## aktashite (Cu6Hg3As4S12), uniaxial strain ε = +1.5% along [0001]
PBE results
remark: doubtful: the gap is so narrow that the bands may be inverted
hole mass (harmonic mean over directions): 0.203 m_e

## cesium fluoride [P6_3/mmc]
LDA results
shear modulus (Hill average): 4.53 GPa
Young's modulus (Hill average): 12.83 GPa
energy relative to the rocksalt structure: 54.65 meV/atom
Poisson's ratio (Hill average): 0.417
measured: CsF (Fm-3m): Poisson's ratio = 0.318 (Voigt-Reuss-Hill average of Haussühl's measured elastic constants); CsF (NaCl structure, Fm-3m): shear modulus = 9.61 GPa (polycrystal, 298 K, Voigt-Reuss-Hill average of single-crystal constants, from single-crystal elastic constants), Young's modulus = 25.41 GPa (polycrystal, 298 K, Voigt-Reuss-Hill average of single-crystal constants, from single-crystal elastic constants)

## ZrSnS2Se2 [P3m1]
rev-vdW-DF2 results
formation energy: -0.93 eV per atom

## In2Ga5AlN8 [Cm], (100) in-plane biaxial strain of +4.5%
HSE06@PBE results
calculated smallest direct gap: 2.033 eV

## Ga4Al4N7As [Pm], +1.6% uniaxial strain along [100]
PBE+D3(BJ) results
density of states within about 0.4 eV of the Fermi level: 0.055 states/eV per atom

## Nb2MoWFe8 [P3m1]
r2SCAN results
density of states within about 0.4 eV of the Fermi level: 0.950 states/eV per atom
spin polarisation near the Fermi level: 13.57 %
largest spin moment on one atom: 2.483 μB

## KSe3I [R3m]
MACE-MPA-0 (machine-learned potential) results
formation energy: -0.31 eV per atom

## titanium monosulfide [P-6m2]
PBEsol results
volume: 14.3 Å³ per atom
measured: TiS (R-3m): volume = 14.86 Å³/atom (diffraction)

## Ca4P2O [I4/mmm], +0.75% biaxial strain in the (110) plane
LDA results
mean electron effective mass: 0.26 electron masses

## boron nitride [P6_3/mmc], (0001) in-plane biaxial strain of -0.5%
LDA results
remark: doubtful
hole mass (harmonic mean over directions): 1.082 m_e

## Re2SeMoO12 [P4mm]
PBEsol results
lowest optical phonon at the zone centre (negative if imaginary): -212.4 cm⁻¹

## TiMoN2 [P-6m2], at 4 GPa
rSCAN results
remark: doubtful: the average over energy may be far from the value at the Fermi level itself, and can even change the other way
density of states within about 0.2 eV of the Fermi level: 0.553 states/eV per atom